First-principles data

Ga3AlN4 [P3m1], under uniaxial strain of -1.6% in the [0001] direction | PBEsol+D3 | electron effective mass: 0.21 m_e
chromium mononitride [I4/mmm] | DFT (PBE) | shear modulus (Hill average): 147.8 GPa | Young's modulus (Hill average): 369.3 GPa | largest spin moment on one atom: 2.339 μB | Poisson's ratio (Hill average): 0.250 | longitudinal speed of sound in a polycrystal: 8.457 km/s | transverse speed of sound in a polycrystal: 4.885 km/s [observed: CrN (Fm-3m): Young's modulus = 400 GPa (298 K), Poisson's ratio = 0.22 (film); CrN (phase not stated): ordered moment = 2.36 μB (for Cr, 4.2 K, low-temperature distorted phase, neutron diffraction)]
MnFeCo3Ni3 [P4mm], +1.5% biaxial strain in the (001) plane | MEAM (force field) | energy relative to the unstrained cell: 3.804 meV/atom | mean in-plane stress, positive in tension: 3.531 GPa
PZT 50/50 [R3m], +1% biaxial strain parallel to (0001), zero out-of-plane strain | mBJ | hole mass (harmonic mean over directions): 0.783 m_e